Calculated properties

[GGA-PBEsol] cubic perovskite KMgH3, uniaxial [111] strain of -2.25%: harmonic average of the effective mass of holes over crystal directions = 0.643 mₑ, Voigt–Reuss–Hill shear modulus = 35.38 GPa, Young's modulus E in the Hill approximation = 81.80 GPa, uniaxial normal stress (compression negative) = -2.101 GPa, ν_VRH = 0.156
[PBEsol+U] NaLiCo2O4 (space group R-3m), 1/1 SL: harmonic average of the effective mass of holes over crystal directions = 3.258 mₑ
[mBJ] rutile SnO2, (001) biaxial strain, ε = +2.25%: harmonic average of the effective mass of holes over crystal directions = 1.679 mₑ
[LDA (VWN)] Mg3ZnO4 (space group Pm-3m), (001) biaxial strain, ε = -3% (remark: doubtful): harmonic average of the effective mass of holes over crystal directions = 0.835 mₑ
[mBJ] AlBNAs (space group R3m): harmonic average of the effective mass of holes over crystal directions = 0.326 mₑ
[DFT-LDA] 2H-SnS2: harmonic average of the effective mass of holes over crystal directions = 0.646 mₑ
[GGA-PBEsol] cubic Li3Bi: harmonic average of the effective mass of holes over crystal directions = 0.215 mₑ
[GGA-PBEsol] Cd3S2Se (space group I-4m2): harmonic average of the effective mass of holes over crystal directions = 0.222 mₑ
[GLLB-SC] Li2O (space group Fm-3m), external pressure of 2.5 GPa: harmonic average of the effective mass of holes over crystal directions = 1.669 mₑ
[LDA (VWN)] ScAl2N3 (space group P3m1), on the lattice of GaAl2N3: harmonic average of the effective mass of holes over crystal directions = 1.569 mₑ
[r²SCAN] K2PtBr4 (space group P4/mmm) (remark: doubtful): harmonic average of the effective mass of holes over crystal directions = 3.641 mₑ
[GGA-PBEsol] K2BrCl (space group P4/mmm): harmonic average of the effective mass of holes over crystal directions = 1.359 mₑ, Voigt–Reuss–Hill shear modulus = 8.94 GPa, Young's modulus E in the Hill approximation = 22.78 GPa, frequency of the highest optical mode at Γ in the computed cell = 142.3 cm^-1, mixing enthalpy with respect to Fm-3m KCl and Fm-3m KBr = 9.269 meV per atom, ν_VRH = 0.274
[GGA-PBEsol] rock salt BaTe (space group Fm-3m), (001)-plane biaxial strain: +2%, cell clamped out of plane: harmonic average of the effective mass of holes over crystal directions = 0.365 mₑ, energy difference ΔE with respect to the unstrained lattice = 7.598 meV per atom, half-trace of the in-plane stress tensor (compression negative) = 1.529 GPa
[PBEsol+SOC] HfNiSi (space group F-43m) (remark: doubtful): harmonic average of the effective mass of holes over crystal directions = 0.675 mₑ
[GGA-PBEsol] BeZnS2 (space group P-4m2), -3.6% uniaxial strain along [001]: harmonic average of the effective mass of holes over crystal directions = 0.429 mₑ, Voigt–Reuss–Hill shear modulus = 46.11 GPa, Young's modulus E in the Hill approximation = 118.5 GPa, single-crystal elastic constant C11 = 158.6 GPa, single-crystal elastic constant C12 = 42.49 GPa
[r²SCAN+rVV10] rhombohedral KNbO3 (space group R3m), at 4 GPa (remark: doubtful): harmonic average of the effective mass of holes over crystal directions = 1.446 mₑ
[r²SCAN] zinc blende AlP (space group F-43m), (001) biaxial strain, ε = -0.5%: harmonic average of the effective mass of holes over crystal directions = 0.367 mₑ, energy difference ΔE with respect to the unstrained lattice = 0.458 meV per atom, half-trace of the in-plane stress tensor (compression negative) = -0.709 GPa
[DFT-LDA] xenotime-type LuPO4: harmonic average of the effective mass of holes over crystal directions = 2.926 mₑ
[GGA-PBEsol] ZnGeN2 (space group R-3m), -1.2% biaxial strain in the (0001) plane: harmonic average of the effective mass of holes over crystal directions = 0.614 mₑ, Voigt–Reuss–Hill shear modulus = 110.6 GPa, Young's modulus E in the Hill approximation = 286.9 GPa, single-crystal elastic constant C11 = 489.1 GPa, single-crystal elastic constant C12 = 142.8 GPa
[GGA-PBE] otavite (CdCO3): harmonic average of the effective mass of holes over crystal directions = 1.750 mₑ
[GGA-PBEsol] MgAl2O4 spinel (space group Fd-3m), (001)-plane biaxial strain: -4.5%, cell clamped out of plane (remark: doubtful): harmonic average of the effective mass of holes over crystal directions = 1.973 mₑ
[GLLB-SC] fluorite CdF2 (space group Fm-3m), external pressure of 10 GPa: harmonic average of the effective mass of holes over crystal directions = 2.227 mₑ
[PBEsol+D3(BJ)] zinc-blende BP (space group F-43m), -1.2% biaxial strain in the (001) plane: harmonic average of the effective mass of holes over crystal directions = 0.275 mₑ, energy difference ΔE with respect to the unstrained lattice = 4.250 meV per atom, half-trace of the in-plane stress tensor (compression negative) = -4.995 GPa
[GGA-PBEsol] ScInGaN3 (space group P3m1): harmonic average of the effective mass of holes over crystal directions = 0.647 mₑ, Voigt–Reuss–Hill shear modulus = 106.3 GPa, Young's modulus E in the Hill approximation = 271.7 GPa, single-crystal elastic constant C11 = 377.5 GPa, single-crystal elastic constant C12 = 139.2 GPa
[AM05] CuAu-ordered InGaP2 (space group P-4m2), -1% biaxial strain in the (001) plane: harmonic average of the effective mass of holes over crystal directions = 0.172 mₑ, energy difference ΔE with respect to the unstrained lattice = 1.647 meV per atom, half-trace of the in-plane stress tensor (compression negative) = -1.145 GPa
[r²SCAN+D3(BJ)] rock salt NaBr (space group Fm-3m): harmonic average of the effective mass of holes over crystal directions = 1.020 mₑ
[r²SCAN] KAs4O6Br (space group P6/mmm): harmonic average of the effective mass of holes over crystal directions = 1.083 mₑ
[GGA-PBE] CdTe, (001)-plane biaxial strain: +1%, cell clamped out of plane: harmonic average of the effective mass of holes over crystal directions = 0.133 mₑ, energy difference ΔE with respect to the unstrained lattice = 1.440 meV per atom, half-trace of the in-plane stress tensor (compression negative) = 0.741 GPa [measured: unstrained CdTe (F-43m): hole mass = 0.72 mₑ (of the heavy hole)]
[GGA-PBEsol] CdBeSSe (space group P3m1): harmonic average of the effective mass of holes over crystal directions = 0.449 mₑ, Voigt–Reuss–Hill shear modulus = 26.76 GPa, Young's modulus E in the Hill approximation = 70.67 GPa, single-crystal elastic constant C11 = 93.83 GPa, single-crystal elastic constant C12 = 44.26 GPa
[DFT-LDA] GeSiC2 (space group P-6m2), -3% uniaxial strain along [1-100]: harmonic average of the effective mass of holes over crystal directions = 0.818 mₑ
[GGA-PBEsol] InAl2N3 (space group I-4m2) (remark: doubtful): harmonic average of the effective mass of holes over crystal directions = 0.494 mₑ
[r²SCAN] ScInN2 (space group I-42d): harmonic average of the effective mass of holes over crystal directions = 1.663 mₑ